cubic perovskite PbSnO3 [Pm-3m, #221] (P = 9 GPa) was studied in GW (G₀W₀@PBE), where its calculated direct gap E_g,dir equals 4.198 eV. As measured, PbSnO3 (Fd-3m) at ambient pressure has a band gap of 2.8 eV (powder, UV-vis diffuse reflectance).